Computed values

Calculations on SiGe (Pmma) (under biaxial strain of +1% in the (001) plane) with HSE06@PBE (remark: doubtful: the k-mesh, or the interpolation on it, may be too coarse) yield a calculated lowest direct bandgap of 1.093 eV.
With PBE+U, we obtain for cubic HfO2 (Fm-3m) a calculated lowest direct bandgap of 3.849 eV. Experiment gives HfO2 (monoclinic, P21/c) a smallest direct gap of 5.61 eV (powder, 300 K, diffuse reflectance).
With DFT-LDA, we obtain for Al3GaAs4 (Amm2) a calculated lowest direct bandgap of 0.968 eV. Measurements on Ga0.25Al0.75As (alloy, F-43m) find a smallest direct gap of 2.42 eV (300 K, Schottky barrier photoresponse).
Calculations on CaMgGe (F-43m) with HSE06@PBE yield a calculated lowest direct bandgap of 1.775 eV.
Calculations on a sheet of TlI with PBE0@PBE yield a calculated lowest direct bandgap of 4.178 eV.
Calculations on InI (Cmcm) with GW (G0W0@PBE) yield a calculated lowest direct bandgap of 2.077 eV.
With GGA-PBEsol, we obtain for ScGa2AlO6 (Cm) a calculated lowest direct bandgap of 3.165 eV.
With PBE+D3, we obtain for Zn5Mg2STe6 (R3m) (cell parameters taken from Cd2Zn5STe6) a calculated lowest direct bandgap of 0.625 eV.
Calculations on Ti2CaBaO6 (Pmm2) with PW91 yield a calculated lowest direct bandgap of 2.647 eV.
Calculations on AlGa3N4 (P3m1) (+0.8% uniaxial strain parallel to [0001]) with PBE0@PBE yield a calculated lowest direct bandgap of 4.241 eV. Experiment gives AlGa3N4 (alloy, P63mc) a band gap of 3.95 eV (film, 106 nm, 300 K, spectroscopic ellipsometry).
With HSE06@PBE, we obtain for Zn3CdSe4 (Pmm2) (+3.6% (100) biaxial strain, out-of-plane dimension fixed) a calculated lowest direct bandgap of 1.377 eV. In experiments on Zn3CdSe4 (alloy, F-43m), the band gap is 2.46 eV (film, 15 K, photoluminescence).
Calculations on Na2ClBr (R-3m) (+2% biaxial strain in the (10-10) plane, other dimensions held) with PBE0@PBE yield a calculated lowest direct bandgap of 5.926 eV.
Calculations on a free-standing 2D crystal of WSe2 with HSE yield a calculated lowest direct bandgap of 2.005 eV.
With HSE, we obtain for TiZrSr2O6 (Pmm2) (cell parameters taken from Ba2ZrTiO6) a calculated lowest direct bandgap of 4.295 eV.
With HSE06@PBE, we obtain for a free-standing 2D crystal of GaInSSe a calculated lowest direct bandgap of 2.364 eV.
With PBE0, we obtain for Ge3C5 (P-43m) a calculated lowest direct bandgap of 3.125 eV.